[SCAN] Hf2CrN3 (space group Immm): density of states within about 0.2 eV of the Fermi energy = 0.244 states/eV per atom, spin polarisation near the Fermi level = -14.77 %, largest local magnetic moment (spin contribution) = 2.844 μB
[optB86b-vdW] monoclinic AuV₂ (space group C2/m, No. 12): density of states within about 0.2 eV of the Fermi energy = 1.011 states/eV per atom
[r²SCAN+D3(BJ)] hcp Au (space group P63/mmc): density of states within about 0.2 eV of the Fermi energy = 0.277 states/eV per atom, average vF = 13.99 10⁵ m/s
[r2SCAN meta-GGA] hexagonal GePd₂ (space group P6̄2m, No. 189), biaxial ε∥ = +3%, (0001) plane: density of states within about 0.2 eV of the Fermi energy = 0.238 states/eV per atom, E(ε) − E(0) = 8.484 meV/atom, average of the two in-plane principal stresses (tension taken as positive) = 2.220 GPa
[r2SCAN meta-GGA] Nb6MoPt (space group Pm-3): density of states within about 0.2 eV of the Fermi energy = 0.948 states/eV per atom
[DFT (PBEsol)] orthorhombic Cu₃Ru (space group Pmmm, No. 47): density of states within about 0.2 eV of the Fermi energy = 0.732 states/eV per atom, average vF = 3.969 10⁵ m/s, Voigt–Reuss–Hill shear modulus = 64.36 GPa, Hill-averaged Young's modulus = 174.4 GPa, Drude plasma energy ħω_p averaged over directions = 5.843 eV, (ρλ)_avg over directions = 7.691 10⁻¹⁶ Ω m²
[optB88-vdW] orthorhombic AgPd₂Sr₂ (space group Immm, No. 71), +0.75% shear deformation between [010] and [100]: density of states within about 0.2 eV of the Fermi energy = 0.332 states/eV per atom
[r²SCAN+SOC] orthorhombic MoTaTiW (space group Cmm2, No. 35): density of states within about 0.2 eV of the Fermi energy = 1.064 states/eV per atom, average vF = 3.710 10⁵ m/s
[r2SCAN meta-GGA] cubic Fe₂W (space group Fd3̄m, No. 227): density of states within about 0.2 eV of the Fermi energy = 0.953 states/eV per atom, spin polarisation near the Fermi level = 7.32 %, largest local magnetic moment (spin contribution) = 2.546 μB
[HSEsol+SOC] monoclinic C₂Si₂Ta₃V (space group Pm, No. 6): density of states within about 0.2 eV of the Fermi energy = 0.368 states/eV per atom
[r²SCAN-L] hexagonal Cr₂N (space group P6₃/mmc, No. 194): density of states within about 0.2 eV of the Fermi energy = 1.059 states/eV per atom
[HSE06 hybrid DFT] orthorhombic CLa₂Ru (space group Immm, No. 71): density of states within about 0.2 eV of the Fermi energy = 0.618 states/eV per atom, average vF = 4.721 10⁵ m/s
[DFT-LDA] cubic Ca₆Mg₂N (space group Fm3̄m, No. 225): density of states within about 0.2 eV of the Fermi energy = 0.889 states/eV per atom, Voigt–Reuss–Hill shear modulus = 14.34 GPa, Hill-averaged Young's modulus = 37.27 GPa, elastic stiffness c11 = 40.26 GPa, elastic stiffness c12 = 26.44 GPa, elastic stiffness c44 = 23.27 GPa
[WC] orthorhombic BFe (space group Cmcm, No. 63): density of states within about 0.2 eV of the Fermi energy = 0.743 states/eV per atom, average vF = 2.944 10⁵ m/s, spin polarisation near the Fermi level = -44.96 %, largest local magnetic moment (spin contribution) = 1.530 μB [experimental value: BFe (Pnma): ordered moment = 1.1 μB (for Fe, 4 K, magnetisation)]
[SCAN] rhombohedral AlGa₂Pt₂Zn₂ (space group R3̄m, No. 166): density of states within about 0.2 eV of the Fermi energy = 0.289 states/eV per atom
[HSE06 hybrid DFT] fcc Al: density of states within about 0.2 eV of the Fermi energy = 0.349 states/eV per atom, average vF = 15.95 10⁵ m/s